When Sr2La2Ag2Se5S (space group C2/m, #12) is calculated with GGA-PBEsol (remark: doubtful), the mean high-frequency relative permittivity is 7.904 and the directionally averaged long-wavelength refractive index is 2.811. We ran GGA-PBEsol on Cs2SrF4 (space group I4/mmm, #139) and found that its mean high-frequency relative permittivity is 2.286, its directionally averaged long-wavelength refractive index is 1.512 and its Δn (ne − no) is 0.019. We ran GGA-PBEsol on Al2NP (space group Pmc21) (remark: doubtful) and found that its mean high-frequency relative permittivity is 7.850, its orientation-averaged phonon thermal conductivity at room temperature is 50.39 W/mK, its κl,avg (300 K, no isotope scattering) is 50.40 W/mK and its directionally averaged long-wavelength refractive index is 2.802. In the lab, GeO2 (P42/mnm) shows an electronic permittivity of 4.1 (in the basal plane). In the lab, GeO2 (quartz, P3121) shows a refractive index of 1.735. When GeO2 (space group C2/c) is calculated with GGA-PBEsol, the mean high-frequency relative permittivity is 3.213 and the directionally averaged long-wavelength refractive index is 1.792. When La6Cu2SiGeSe14 (space group P3) is calculated with GGA-PBEsol, the mean high-frequency relative permittivity is 9.207 and the directionally averaged long-wavelength refractive index is 3.034. When cubic double perovskite Ba2LuBiO6 is calculated with LDA, the mean high-frequency relative permittivity is 5.016, the directionally averaged long-wavelength refractive index is 2.240 and the Δn (ne − no) is 0.000. When MgCd3Te4 (space group Amm2, #38) is calculated with GGA-PBEsol (remark: doubtful), the mean high-frequency relative permittivity is 7.897 and the directionally averaged long-wavelength refractive index is 2.810. We ran r2SCAN+D3(BJ) on Ga4CO4 (space group I-4, #82) (+0.5% uniaxial strain along [110]) and found that its mean high-frequency relative permittivity is 4.090 and its directionally averaged long-wavelength refractive index is 2.022. When Cd2Zn2SeS3 (space group C2) is calculated with r2SCAN+D3(BJ), the mean high-frequency relative permittivity is 5.746 and the directionally averaged long-wavelength refractive index is 2.397. When Cu2Al2TeSeS2 (space group P1, #1) is calculated with GGA-PBEsol (remark: doubtful), the mean high-frequency relative permittivity is 8.253 and the directionally averaged long-wavelength refractive index is 2.873. When K6Au2Se3S (space group R3, #146) is calculated with GGA-PBEsol, the mean high-frequency relative permittivity is 3.803, the directionally averaged long-wavelength refractive index is 1.950 and the Δn (ne − no) is 0.402. When YScInN3 (space group I4mm) is calculated with GGA-PBEsol (remark: doubtful), the mean high-frequency relative permittivity is 10.70 and the directionally averaged long-wavelength refractive index is 3.271. We ran N12 on Cs3Rb2LiSb2 (space group R-3m, #166) (remark: doubtful) and found that its mean high-frequency relative permittivity is 7.835 and its directionally averaged long-wavelength refractive index is 2.799. We ran GGA-PBEsol on LuInV2O8 (space group I-4m2, #119) and found that its mean high-frequency relative permittivity is 4.744, its directionally averaged long-wavelength refractive index is 2.178 and its Δn (ne − no) is 0.169. We ran GGA-PBEsol on Rb2PbZn2S4 (space group C2/m, #12) and found that its mean high-frequency relative permittivity is 5.624 and its directionally averaged long-wavelength refractive index is 2.372. We ran r²SCAN on HfZrSn2O8 (space group C2, #5) and found that its mean high-frequency relative permittivity is 4.617 and its directionally averaged long-wavelength refractive index is 2.149.